- Co8Ni (I4/mmm, #139): r²SCAN atomic volume 10.8 Å³ per atom
- FeCo2Pt9 (P4/mmm, #123): r²SCAN atomic volume 14.6 Å³ per atom
- C8H12F6N3P (P-1, #2): r²SCAN+rVV10 atomic volume 9.3 Å³ per atom
- K6H2ICl3 (C2/m): r²SCAN+rVV10 atomic volume 30.8 Å³ per atom
- Rb2AgRhF6 (Fm-3m, #225): r²SCAN atomic volume 16.3 Å³ per atom
- Rb2LiVTe4 (Fddd, #70): r²SCAN+rVV10 atomic volume 36.0 Å³ per atom
- Tl2Np2O7 (C2/m, #12): r²SCAN atomic volume 17.7 Å³ per atom
- MnCoNi2 (P4/mmm, #123): r²SCAN atomic volume 11.4 Å³ per atom
- Cu3N (Pm-3m, #221): r²SCAN atomic volume 13.6 Å³ per atom; vs experiment: volume 13.87 Å³/atom (diffraction)
- YNi5Zn7 (Imm2, #44): r²SCAN atomic volume 13.4 Å³ per atom
- Ag6Zn2Ga (C2/c, #15): r²SCAN atomic volume 16.5 Å³ per atom
- Ca10Al6Si13N30 (P1): r²SCAN atomic volume 11.7 Å³ per atom
- Li4MgSeO6 (C2, #5): r²SCAN atomic volume 8.6 Å³ per atom
- LiRuBr6 (C2/m): r²SCAN+rVV10 atomic volume 26.6 Å³ per atom
- C5H6MnN2O6 (P2_1/c, #14): r²SCAN+U+rVV10 atomic volume 9.5 Å³ per atom; vs experiment: volume 9.85 Å³/atom (293 K, diffraction)
- Ca2Rh3IrAs4 (P-4m2, #115): r²SCAN atomic volume 17.9 Å³ per atom